First-principles data

DFT-HSE06 gives HfCuTlS3 [Cmcm] a theoretical lowest direct bandgap of 1.801 eV.
r2SCAN+rVV10 gives a 2D sheet of AlRhCl6 an EA of 4.88 eV.
DFT-HSE06 predicts that Si at the Bi position (Si_Bi) (6-fold site) in beta-bismuth niobate (on 1 of 4 sublattice sites) has a theoretical maximum bandgap in the neighbourhood of the Fermi energy of 2.049 eV, a theoretical energy gap between occupied and unoccupied states of 2.049 eV, a net magnetic moment of the simulation cell (spin only) of 1 Bohr magnetons and a largest on-site spin moment of 0.151 Bohr magnetons. As measured, BiNbO4 (P-1) has an optical gap of 3.36 eV (at an unstated temperature, by diffuse reflectance, on a polycrystal).
HISS gives the (100) surface of Ga5NAs4 [Imm2] (3.8 Å film) (remark: doubtful: this k-mesh is coarse for a metal) an EA of 3.41 eV.
r2SCAN-L predicts that PdAgF4 [P21/c] has a N(E) within ~0.4 eV of EF of 0.402 states/eV per atom.
DFT-PBEsol gives Cu at the Li position (Cu_Li) (site 1 of 3) in TaLi7O6 [R3] (on 1 of 28 sublattice sites) a theoretical maximum bandgap in the neighbourhood of the Fermi energy of 2.332 eV and a theoretical energy gap between occupied and unoccupied states of 2.332 eV.
DFT-HSE06 predicts that Sb substituting for Si in W2Mo4C5Si [P3m1] (1 in 4) has a N(E) within ~0.4 eV of EF of 0.263 states/eV per atom.
DFT-HSE06 gives Cs2PoCl2Br4 [I4/mmm] a lattice parameter a of 7.907 angstrom and a c-axis lattice parameter of 11.17 angstrom.
PET-OMAD-S (machine-learned potential) predicts that Ga4NP2As [Cm] has a V/N of 18.1 Å3/atom.
DFT (LDA) predicts that an AlZr2Si2(1 0 0) slab [Immm] (film thickness 7.7 Å) (remark: doubtful: it includes the strain energy of another functional's geometry) has a surface energy of 2.06 J/m2.
DFT-r2SCAN gives a neutral Ta vacancy defect (Vac_Ta) (14-fold site) in a sheet of Ta2Se (cell size N_atoms = 54) a N(E) within ~0.4 eV of EF of 0.540 states/eV per atom.
r2SCAN+D3(BJ)-ATM gives Cl at the Se position (Cl_Se) (next to 1 Si and 1 Sn) in SnGe2SiSe8 [P2] (on 1 of 16 sublattice sites) a ΔE_sub of -0.12 eV.